Calculated properties

PdPt4Ru in P4/mmm by PBEsol -> lowest Γ-point phonon frequency excluding acoustic modes (imaginary reported as negative) 62.32 1/cm
Sn3Nb2(001) slab in Cmce, film thickness 10.6 Å by r2SCAN -> surface energy γ 1.4 J m⁻²
NbTaAl2O8 in Cm, Zn replacing Al (site 1 of 2), 1 out of 8 by HSE06 -> calculated largest energy gap near the Fermi level 3.816 eV, calculated energy gap between occupied and unoccupied states 1.193 eV, total spin moment ms of the cell 1 μ_B, largest single-site spin moment (m_max) 0.415 μ_B
Ti3Sb in I4/mcm by r2SCAN -> mean atomic volume 18 Å³ per atom [experiment: Ti3Sb (Pm-3n): volume 17.76 Å³/atom (diffraction)]
CuMo5Nb6 in Immm by PBEsol -> N(E) within ~0.4 eV of EF 0.710 states/eV per atom, G_Hill 81.75 GPa, modulus of elasticity (Hill average) 218.3 GPa, Poisson's ratio (Hill) 0.335, longitudinal wave speed cL in a polycrystal 5.900 km s⁻¹, aggregate shear-wave velocity VS 2.938 km s⁻¹
GaRhMg2 in P63/mmc, neutral Rh interstitial, 32-site supercell, all Δμ = 0 relative to the elemental phases by r2SCAN -> energy of formation -1.6 eV
HfTeHI in R3m, sheet, 1-layer-thick film by HISS+SOC -> average electron effective mass 1.03 mₑ
RhInO3 perovskite(001) slab, film thickness 10.5 Å by r2SCAN -> VBM depth below vacuum 5.2 eV
Ga7P3As4 in R3m, neutral As on the Ga site (site 1 of 7), 42-site supercell, all Δμ = 0 relative to the elemental phases by r2SCAN+D4 (remark: doubtful: it includes the strain energy of another functional's geometry) -> energy of formation 2.5 eV
SnCaO3(100) slab in Pnma, film thickness 5.7 Å by LDA (remark: doubtful: it includes the strain energy of another functional's geometry) -> surface energy γ 1.3 J m⁻²
ZnHf2C in P63/mmc, P replacing C, 1 out of 8 by r2SCAN -> cell parameter a 3.296 Å, cell parameter along the c axis 14.19 Å, mean dopant–neighbour distance over the 6 closest atoms 2.430 Å, relative change in mean atomic volume 2.240 %
Ni5Nb in F-43m, W replacing Nb, 1 out of 4 by r2SCAN -> N(E) within ~0.4 eV of EF 0.822 states/eV per atom
Al2GaN3(010) slab in Cc, film thickness 14.1 Å by MS-B86bl (remark: doubtful: it includes the strain energy of another functional's geometry) -> surface energy γ 2.0 J m⁻²
Pd4CuAl3 in P4/mmm, (110) surface, 4.3 Å film by r2SCAN+SOC -> N(E) within ~0.2 eV of EF 0.414 states/eV per atom
In16Hf11Y in Cmmm by PBEsol -> N(E) within ~0.4 eV of EF 0.653 states/eV per atom
Cu6Ag(100) slab in Immm, film thickness 6.6 Å by r2SCAN -> surface energy γ 1.6 J m⁻²
Ni3Pt(11-20) slab in R-3m, film thickness 3.9 Å by PBEsol+SOC -> net magnetic moment μ 0.6 μ_B/atom
CdBaAsF(100) slab in P4/nmm, film thickness 13.1 Å by HSE06 -> calculated band gap Eg 1.7 eV
AgPd2Sr5 in Fmmm, neutral N interstitial, 32-site supercell, all Δμ = 0 relative to the elemental phases by LDA (remark: doubtful: it includes the strain energy of another functional's geometry) -> energy of formation -1.5 eV
Cd2Au4Ca(100) slab in I4/mmm, film thickness 10.6 Å by HSE06 -> workfunction 4.5 eV
SnSiGe2C4 in I212121 by HSE06 -> calculated band gap Eg 2.2 eV
Sc3Te4 in P-1, P replacing Te (4-fold site), 1 out of 20 by r2SCAN -> cell parameter a 4.125 Å, unit-cell parameter b 7.222 Å, cell parameter along the c axis 7.923 Å, mean dopant–neighbour distance over the 4 closest atoms 2.583 Å, relative change in mean atomic volume -0.816 %
BaMgBiH in P3m1, (11-20) surface, 12.0 Å film by PBEsol -> E_vac − E_CBM 3.1 eV
Ti2CaSrO6 in I-42m by HSEsol -> calculated band gap Eg 3.6 eV
Cr2Nb2HfN5 in R3m by HSE06 -> largest single-site spin moment (m_max) 2.619 μ_B
CaSc4Pd5 in P4/mmm, (110) surface, 7.0 Å film by PBEsol -> surface energy γ 1.2 J m⁻²
Sc2Y2CSb2 in I4/mmm by PBEsol -> lowest Γ-point phonon frequency excluding acoustic modes (imaginary reported as negative) 83.27 1/cm
PdTl2Cl6 in Fm-3m by HSE06 -> calculated minimum direct energy gap 2.277 eV
Hf2S3Se in P-3m1 by HSE06+D3 -> cell parameter a 7.288 Å, cell parameter along the c axis 6.137 Å, mass per unit volume 6.260 g/cm³, mean distance to the closest neighbouring atom 2.554 Å, average spacing between adjacent layers 6.137 Å
Ta4FeRh in P4/mcc, (101) surface, 5.9 Å film by HSE06 -> N(E) within ~0.2 eV of EF 0.627 states/eV per atom
KLi2AsBr6 in R-3, (11-20) surface, 6.7 Å film by PBEsol -> E_vac − E_CBM 4.0 eV
ZrBaO3 in I4/mcm, Ge replacing O (4-fold site), 1 out of 24 by HSE06 -> cell parameter a 6.040 Å, cell parameter along the c axis 8.394 Å, mean dopant–neighbour distance over the 2 closest atoms 2.527 Å, relative change in mean atomic volume 3.916 %